Computed values

PET-OMat-S (machine-learned potential) predicts that C1 Hf2 N2 V1 in P3m1, no. 156 has a C44 of 169.9 GPa, a Poisson's ratio ν_H in the Hill approximation of 0.230, a longitudinal wave speed c_L in a polycrystal of 6.326 km/s, a polycrystalline transverse sound velocity of 3.748 km/s and a θ_D from elastic constants of 555.8 K.
PET-OMAD-S (machine-learned potential) predicts that Ba3 S4 Sr1 in Pm-3m, no. 221 has a bulk modulus B_0 of 45 GPa.
GGA-PBE gives rock-salt LaTe in Fm-3m a N(E) within ~0.2 eV of E_F of 0.702 states/eV per atom, a mean Fermi velocity ⟨v_F⟩ of 6.542 10⁵ m/s, a Voigt–Reuss–Hill shear modulus of 20.20 GPa, an isotropic Young's modulus in the Voigt–Reuss–Hill (VRH) scheme of 54.27 GPa, a C11 of 143.5 GPa and a C12 of 14.73 GPa.
LDA gives Al3PAs2 in P3m1 (-1% biaxial strain in the (10-10) plane) a hole effective mass (harmonic mean over directions) of 0.282 m_0.
GFN1-xTB (tight binding) gives Si1 Sn1 in P-6m2, no. 187 (ε_biax = -0.8% in the (0001) plane) an atomic volume of 27.1 Å3/atom.
r²SCAN gives P1 Sc1 in Fm-3m, no. 225 (with the lattice vectors of ScAs) a N(E) within ~0.2 eV of E_F of 0.097 states/eV per atom, a Voigt–Reuss–Hill shear modulus of 57.62 GPa, an isotropic Young's modulus in the Voigt–Reuss–Hill (VRH) scheme of 136.6 GPa, a C11 of 153.2 GPa, a C12 of 32.07 GPa and a C44 of 55.73 GPa.
r²SCAN gives nickeline (NiAs) in P63/mmc (+1% biaxial strain in the (0001) plane) an electrical resistivity at 300 K of 15.5 micro-ohm cm. In experiments on unstrained NiAs (P63/mmc), the resistivity is 34 μΩ cm (powder, 300 K, four-lead).
r²SCAN gives Ag1 Bi1 Cl6 K2 in Fm-3m, no. 225 a calculated bandgap of 2.13 eV.
Stillinger-Weber (force field) predicts that Hg2STe in R3m has an atomic volume of 29.0 Å3/atom.
GGA-PBE gives galena (PbS) in Fm-3m (at 1.5 GPa) an atomic volume of 26.3 Å3/atom. As measured, PbS (Fm-3m) at ambient pressure has a volume of 25.86 Å³/atom (120 K, diffraction).
GGA-PBEsol gives shandite-type Ni3Sn2S2 (+2.4% [0001] uniaxial strain) an electrical resistivity at 300 K of 49.3 micro-ohm cm. Experiment gives unstrained Ni3Sn2S2 (R-3m) a resistivity of 40 μΩ cm (polycrystal, 98% dense, 300 K, Linseis LSR3-800).
PET-OMAD-S (machine-learned potential) gives Zn3CdS4 in P-43m a bulk modulus B_0 of 71 GPa.
PBE+D3(BJ) gives 2H-SiC in P63mc (-2.25% biaxial strain in the (10-10) plane, other dimensions held) a calculated bandgap of 2.18 eV. In the lab, unstrained SiC (2H, P63mc) shows a band gap of 3.2 eV.
PET-OMAD-S (machine-learned potential) predicts that C2 Mo1 V1 in P-3m1, no. 164 has a bulk modulus B_0 of 318 GPa.
PBE+SOC predicts that Be1 Te1 in F-43m, no. 216 (-0.5% [111] uniaxial strain) has a hole effective mass (harmonic mean over directions) of 0.259 m_0.
GGA-PBEsol gives Ag1 Al2 Cu1 in P4/mmm, no. 123 a density ρ of 6.374 g/cm^3, a nearest-neighbor distance averaged over all atoms of 2.720 Å, a unit-cell parameter a of 3.977 Å, a unit-cell parameter c of 3.713 Å and an average of the 12 shortest interatomic distances from the Ag site of 2.751 Å.